Computed values

compound	symmetry	case	theory	result	observed
hexagonal germania	-	-	MACE-MPA-0 (machine-learned potential)	atomic volume 14 Å³ per atom	volume = 13.54 Å³/atom (298 K, diffraction)
Ba4Co6MoO16	Fmm2	-	PBE+U	magnetization M 0.0 Bohr magnetons per atom	-
ZrSnS4	-	two-dimensional (2D) nanosheet, uniaxial strain εyy = +1.5%, y in-plane and ⊥ shortest lattice vector	DFT (PBEsol)	in-plane transverse strain -0.261 %	-
cubic MgO (magnesia)	Fm-3m	-	HSE06 hybrid DFT	computed direct band gap 6.155 eV	band gap = 7.8 eV